First-principles data

When the neutral niobium self-interstitial in Nb₂YLaO₈ (space group C2) (24-atom cell, chemical potentials of the pure elements) is calculated with PBEsol (remark: doubtful: it includes the strain energy of another functional's geometry), the formation energy is 1.93 eV.
When GaAl₃O₆ (space group Cm) is calculated with PBE (remark: doubtful: it includes the strain energy of another functional's geometry), the energy of mixing from Ga2O3 and Al2O3 in the C2/m structure is 2.071 meV/atom.
When As₂Te₃ (space group C2/m) is calculated with PET-OMAD-S+D3(BJ) (machine-learned potential), the volume is 25.7 Å³/atom. As measured, it has a volume of 28.35 Å³/atom (300 K, diffraction).
We ran PBE on the (010) surface of sinoite (Si₂N₂O) (11.1 Å slab) and found that its mean distance to the nearest neighbour is 1.669 Å, its distance between the film's outermost nuclei is 9.799 Å and its shortest distance between two atoms is 1.619 Å.